When MnPdSrSiGe (No. 5) is calculated with HISS (remark: doubtful), the volume is 20 Å³/atom.

We ran DFT (r2SCAN) on CuGeNS (No. 186) and found that its energy of formation is 0.7 eV/atom.

We ran DFT (PBEsol) on CaYPt2 (P4/mmm) (-0.75% uniaxial strain along [001]) and found that its volume is 21 Å³/atom.

We ran DFT (PBEsol) on ZnAgKSeS (No. 2) (remark: doubtful: it relaxed to a cell whose proportions differ from the given one's by over 8%) and found that its bulk modulus is 24 GPa.

We ran DFT (PBEsol) on AlWO₄ (No. 12) (remark: without LO-TO splitting) and found that its top optical phonon is 874 cm-1.

When Rh₄SiP (No. 166) is calculated with hybrid DFT (HSE06), the theoretical band gap is 0.0 eV.

We ran DFT (PBEsol) on Fe₂MnGe (No. 225) and found that its density is 8.983 g/cm³, its mean distance to the nearest neighbour is 2.431 Å, its lattice constant a is 5.614 Å and its mean distance from the Ge site to its 8 nearest neighbours is 2.431 Å.

When IrPtCu6 (P4/mmm) is calculated with PET-MAD-S 1.6 (machine-learned potential), the lowest optical phonon at the zone centre (negative if imaginary) is 92.58 cm⁻¹.

When Ca₃SeC₃ (No. 65) is calculated with TPSS (remark: doubtful: it includes the strain energy of another functional's geometry), the energy of formation is -0.7 eV/atom.

We ran DFT (LDA) on ordered Zr₀.₂₅Hf₀.₇₅C (No. 65) and found that its theoretical band gap is 0.0 eV.

We ran HSE06+D3 on Au2SiTe3 (Cmc21) and found that its volume is 31 Å³/atom.

We ran PET-OMat-S (machine-learned potential) on tetragonal SiS2 (I-42d) (remark: without LO-TO splitting) and found that its top optical phonon is 528 cm-1. When SiS2 (bulk chain structure of edge-sharing tetrahedra, Ibam) is measured, the highest zone-centre phonon is 630 cm⁻¹ (Raman).

We ran hybrid DFT (HSE06) on Y4NS3 (I4/mmm) and found that its lowest optical phonon at the zone centre (negative if imaginary) is 84.14 cm⁻¹.

When AlAg (No. 67) is calculated with WC, the volume is 16 Å³/atom. Measurements on AlAg (R-3m) find a volume of 17.18 Å³/atom (diffraction).

We ran HISS on YNbO4 (P2/c) (-1.2% uniaxial strain along [100]) and found that its volume is 12 Å³/atom. As measured, unstrained YNbO4 (C2/c) has a volume of 12.36 Å³/atom (diffraction).

We ran hybrid DFT (HSE06) on GaPt₂Ag₄Ge (No. 187) (constrained to the Mg₄Pt₂GaGe lattice) and found that its theoretical band gap is 0.0 eV.

We ran DFT (PBEsol) on AuSrBaAs (No. 216) and found that its hole mass (harmonic mean over directions) is 0.205 m_e, its shear modulus (Hill average) is 25.01 GPa, its Young's modulus (Hill average) is 63.21 GPa, its elastic constant C11 is 88.81 GPa and its elastic constant C12 is 22.45 GPa.

When Mg2CdSc6In3 (C2/m) is calculated with SOGGA11 (remark: doubtful: the cell and its end members may not have kept one structure), the energy of mixing from MgSc2In and CdSc2In in the P4/mmm structure is 3.158 meV/atom.

When La2AgCuSi2 (P-6m2) is calculated with hybrid DFT (HSE06), the volume is 23 Å³/atom.

When ordered Ir₃Si₀.₅Ge₀.₅ (No. 121) is calculated with rSCAN, the energy of formation is -0.2 eV/atom.

We ran GFN1-xTB (tight binding) on AlB₄N₅ (No. 44) (biaxial ε∥ = +1%, (001) plane) and found that its energy relative to the unstrained cell is 2.465 meV/atom and its mean in-plane stress, positive in tension is 5.654 GPa.

We ran DFT (r2SCAN) on SrBaH₃Br (No. 12) and found that its volume is 20 Å³/atom.

We ran AM05 on Pt₈IrCo₃ (No. 12) (remark: doubtful: it includes the strain energy of another functional's geometry) and found that its energy of mixing from IrPt2 and CoPt2 in the Immm structure is -9.256 meV/atom.

We ran r2SCAN+D3(BJ)-ATM on TiTaSb (No. 129) and found that its volume is 19 Å³/atom.